First-principles data

Task: estimate the DFT-PBEsol result for rhombohedral MoN (molybdenum mononitride) (R3m).
Answer: volume 10 Å³ per atom
As measured, MoN (P63mc) has a volume of 10.01 Å³/atom (diffraction).

Q: What does DFT-r2SCAN give for tetragonal Ti2CO (P4/mmm)?
A: The volume is 10 Å³ per atom.

Q: What does DFT-PBEsol give for tetragonal RuNiAgAl2 (I4mm)?
A: The volume is 13 Å³ per atom.

Task: estimate the HSE12s result for alpha-elemental boron.
Answer: volume 7 Å³ per atom
Measurements on it find a volume of 7.32 Å³/atom (diffraction).

Task: estimate the DFT-r2SCAN result for In4Al2AsBi5 (P3m1).
Answer: volume 35 Å³ per atom

Task: estimate the HISS result for beta-tungsten monoboride (-2.4% [010] uniaxial strain).
Answer: volume 10 Å³ per atom
In experiments on unstrained WB (I41/amd), the volume is 10.27 Å³/atom (diffraction).

Task: estimate the DFT (LDA) result for triclinic BaSrPb2Br8 (P-1).
Answer: volume 34 Å³ per atom

Task: estimate the DFT-PBEsol result for tetragonal ordered Ga0.5Al0.5N (P-4m2) (under biaxial strain of +0.8% in the (001) plane).
Answer: volume 11 Å³ per atom

Task: estimate the rVV10 result for monoclinic ordered Ta0.25Nb0.75S2 (C2/m).
Answer: volume 20 Å³ per atom

Task: estimate the PBEsol+D3 result for NaCl-type strontium monoxide (under biaxial strain of -1.2% in the (110) plane).
Answer: volume 16 Å³ per atom
In experiments on unstrained SrO (Fm-3m), the volume is 14.99 Å³/atom (diffraction).

Task: estimate the PET-OMat-S (machine-learned potential) result for monoclinic Mo3Cu (P2/m).
Answer: volume 15 Å³ per atom

Q: What does DFT-PBEsol give for cubic YLaPdCu (F-43m)?
A: The volume is 22 Å³ per atom.

Q: What does DFT-HSE06 give for Cd3Zn2STe4 (Cm)?
A: The volume is 31 Å³ per atom.

Q: What does DFT-HSE06 give for Sc2GaAlN4 (P4/mmm) (+2.4% biaxial strain in the (001) plane)?
A: The volume is 11 Å³ per atom.

Q: What does rMS-RPBEl give for CdZn4Se2Te3 (R3m)?
A: The volume is 28 Å³ per atom.

Task: estimate the DFT (LDA) result for ZnO (zinc monoxide) (under biaxial strain of -2% in the (10-10) plane).
Answer: volume 11 Å³ per atom
Experiment gives unstrained ZnO (P63mc) a volume of 11.90 Å³/atom (298 K, diffraction).

Task: estimate the DFT (LDA) result for tetragonal HfZr2Cu (P4/mmm).
Answer: volume 19 Å³ per atom

Task: estimate the DFT-PBEsol result for BeZnSe2 (I-42d).
Answer: volume 19 Å³ per atom

Task: estimate the DFT-r2SCAN result for trigonal Cd2ZnTe3 (P3m1) (under biaxial strain of -0.5% in the (0001) plane).
Answer: volume 33 Å³ per atom

Task: estimate the DFT-PBEsol result for tetragonal K2Mg2PBi (P4mm).
Answer: volume 29 Å³ per atom

Task: estimate the TM result for tetragonal LaFe2Si2 (I4/mmm).
Answer: volume 16 Å³ per atom

Task: estimate the DFT (LDA) result for rhombohedral BiPSe3 (R3m) (under 3 GPa).
Answer: volume 22 Å³ per atom

Q: What does N12 give for trigonal Hf2N2S (P-3m1)?
A: The volume is 14 Å³ per atom.

Task: estimate the SOGGA result for tetragonal CuAlCl4 (cuprous tetrachloroaluminate) (I-4).
Answer: volume 24 Å³ per atom
As measured, CuAlCl4 (Pna21) has a volume of 25.06 Å³/atom (293 K, diffraction).

Task: estimate the DFT-PBEsol result for Na2Ni2PdSe4 (C2/m).
Answer: volume 20 Å³ per atom

Task: estimate the DFT-HSE06 result for triclinic CuAgHgSiSeTe3 (P1).
Answer: volume 28 Å³ per atom

Task: estimate the DFT-PBEsol result for rhombohedral ordered In1.5Ga0.5Se3 (R3).
Answer: volume 24 Å³ per atom

Q: What does DFT-r2SCAN give for monoclinic NbNi4Ga (C2/m)?
A: The volume is 12 Å³ per atom.

Task: estimate the DFT-PBEsol result for tetragonal SrAgIn2Sn (I4mm).
Answer: volume 26 Å³ per atom

Q: What does HSE06+D3(BJ) give for β-AuSe (C2/m)?
A: The volume is 22 Å³ per atom.
In the lab, it shows a volume of 23.02 Å³/atom (diffraction).

Task: estimate the rev-vdW-DF2 result for body-centered cubic elemental lithium (+1.2% [001] uniaxial strain).
Answer: volume 20 Å³ per atom
In the lab, unstrained Li (Im-3m) shows a volume of 21.05 Å³/atom (20 K, diffraction).

Q: What does MACE-MPA-0 (machine-learned potential) give for Mg3RhGa2 (Immm) (-2% uniaxial strain along [100]) (remark: doubtful: it relaxed to a cell whose proportions differ from the given one's by over 8%)?
A: The volume is 18 Å³ per atom.